compound  space group  system  expt.  functional  result
CuCl2  -  2D sheet, -3% in-plane uniaxial strain perpendicular to the shortest lattice vector  -  WC  max. atomic spin moment ms 0.057 Bohr magnetons
NiCO3  R-3c, No. 167  (0001)-plane biaxial strain: -0.5%  NiCO3 (R-3c): ordered moment 1.9 μB (for Ni, at 4.5 K, by neutron diffraction, on a powder)  DFT (PBE)  max. atomic spin moment ms 1.581 Bohr magnetons; E_strain 0.540 meV per atom; direction-averaged in-plane stress σip (positive for tension) -1.473 GPa